Computed values

Q: What does DFT-PBEsol give for Ga₂SiSe [#122] (+3% shear strain between [100] and [001])?
A: The median of the optical transition energies is 3.346 eV, the strain energy is 2.799 meV atom⁻¹ and the shear stress τ is 1.302 GPa.

Task: estimate the r²SCAN-L result for elemental chlorine [#61] (at 4 GPa).
Answer: average electron effective mass 1.33 m0

Task: estimate the PET-MAD-S 1.6 (machine-learned potential) result for PdGeS [#29] (+0.75% biaxial strain in the (010) plane).
Answer: volume per atom 18 A^3/atom

Task: estimate the hybrid DFT (HSE06) result for Ag₂MoTe₄ [#121].
Answer: calculated bandgap energy 0.7 eV

Task: estimate the BEEF-vdW result for lead monosulfide [#160].
Answer: volume per atom 34 A^3/atom
Experimentally, PbS (Fm-3m) has a volume of 25.98 Å³/atom (200 K, diffraction).

Q: What does SevenNet-0+D3(BJ) (machine-learned potential) give for Cs2PdF3Br [Amm2]?
A: The G_VRH is 7.89 GPa, the polycrystalline Young's modulus (Hill) is 20.59 GPa, the Hill-averaged Poisson ratio is 0.305, the vL (polycrystal) is 2.496 km s⁻¹, the polycrystalline shear wave velocity is 1.322 km s⁻¹ and the Debye temperature ΘD from the average sound velocity is 147.1 K.

Task: estimate the r²SCAN+D3(BJ) result for C4H4O2 [P-1] (at 4 GPa).
Answer: mh* (harmonic average over directions) 2.371 m0

Task: estimate the MACE-MPA-0 (machine-learned potential) result for ordered Sr₂AsCl₀.₅Br₀.₅ [#2] (P-1 order).
Answer: formation energy per atom -1.7 eV/atom

Q: What does DFT-PBEsol give for fluorite-type plumbic oxide (at 4.5 GPa)?
A: The density of electronic states g(E) within roughly 0.2 eV on either side of the Fermi level is 0.255 states/eV per atom and the average electron speed at the Fermi level is 2.217 10⁵ m/s.

Q: What does HSE06+D3(BJ) give for C₆H₄S₄ [#14] (at 1.5 GPa)?
A: The volume per atom is 12 A^3/atom.
In experiments on C6H4S4 (P21/c) at ambient pressure, the volume is 13.96 Å³/atom (150 K, diffraction).

Q: What does revTPSS give for PbZn₂SnTe₄ [#47] (remark: doubtful: the average over energy may be far from the value at the Fermi level itself, and can even change the other way)?
A: The density of electronic states g(E) within roughly 0.2 eV on either side of the Fermi level is 0.263 states/eV per atom.

Task: estimate the hybrid DFT (HSE06) result for CrGa [Fd-3m].
Answer: calculated bandgap energy 0.0 eV

Q: What does r²SCAN-L give for Zr3Au2In [P4/mmm] (+1% uniaxial strain along [001]) (remark: doubtful)?
A: The strain energy is 0.524 meV atom⁻¹.

Q: What does mBEEF give for Ba₂RuPbS₆ [#123] (at 3 GPa) (remark: doubtful)?
A: The near-EF spin polarization is -55.52 %.

Task: estimate the DFT (LDA) result for ScSiO [R-3m] (remark: doubtful: the gap is so narrow that the bands may be crossed or inverted).
Answer: calculated direct gap Eg,dir 0.857 eV

Q: What does MS0 give for TiVNi2Si4 [I4/mmm] (remark: doubtful: it includes the strain energy of another functional's geometry)?
A: The relative energy vs. the P4/mmm ordering with 33% heteroatomic pairs is 21.90 meV atom⁻¹.

Task: estimate the DFT-PBEsol result for CaGe4O9 [C2] (+1% biaxial strain in the (010) plane).
Answer: volume per atom 12 A^3/atom

Task: estimate the r²SCAN0+SOC result for CsZnP [#187] (-2.4% uniaxial strain along [1-100]).
Answer: calculated bandgap energy 2.2 eV

Q: What does HSE06+BSE give for CO2 [R-3m] (at 1 GPa)?
A: The median of the optical transition energies is 11.25 eV.

Q: What does DFT-PBEsol give for ordered Co₂Si₀.₅Ge₀.₅ [#31]?
A: The net spin moment is 0.2 μ_B/atom.

Q: What does MACE-MPA-0 (machine-learned potential) give for La4O3 [I4/mmm]?
A: The volume per atom is 19 A^3/atom.

Task: estimate the rMS-RPBEl result for ZrFe2In5 [I4/mmm].
Answer: net spin moment 0.6 μ_B/atom

Q: What does r²SCAN+rVV10 give for SrMg2Nb2O8 [R3m] (remark: doubtful: it includes the strain energy of another functional's geometry)?
A: The formation energy per atom is -2.9 eV/atom.

Q: What does WC give for CaMgSi₂P₄ [#82] (remark: doubtful: it includes the strain energy of another functional's geometry)?
A: The formation energy per atom is -0.5 eV/atom.

Q: What does DFT (r2SCAN) give for CaYSe2 [R-3m] (+1.5% biaxial strain in the (0001) plane)?
A: The εzz (z normal to the (0001) plane) is -1.305 %.

Q: What does DFT-PBEsol give for InBPAs [Pmn21]?
A: The lowest ω_opt(Γ) (< 0 if imaginary) is 49.92 1/cm.

Q: What does MACE-MPA-0 (machine-learned potential) give for Rb2NaTa3O9 [P-3m1]?
A: The incompressibility is 179 GPa.

Task: estimate the r²SCAN+D3(BJ) result for ordered In₀.₆₂₅Ga₀.₃₇₅Se₀.₈₇₅S₀.₁₂₅ [#156].
Answer: mh* (harmonic average over directions) 0.323 m0

Q: What does r²SCAN+SOC give for Zr₂WHf₂C₅ [#166]?
A: The density of electronic states g(E) within roughly 0.4 eV on either side of the Fermi level is 0.199 states/eV per atom.

Task: estimate the hybrid DFT (HSE06) result for LaCoPtSi₂ [#129] (spins alternating (100) planes).
Answer: net spin moment 0.0 μ_B/atom

Task: estimate the DFT (r2SCAN) result for BaSrTiRuO₆ [#216] (+4.5% uniaxial strain along [111], other dimensions held).
Answer: mean nearest-neighbour distance 2.160 Å, distance from titanium to the closest atom in its first coordination shell 1.998 Å and maximum first-shell Ti–neighbour separation r_max 1.998 Å

Task: estimate the EAM (force field) result for FeCo4Cu3 [Pmmm] (+1% biaxial strain in the (100) plane).
Answer: strain energy 0.807 meV atom⁻¹ and mean biaxial stress (tension positive) 1.050 GPa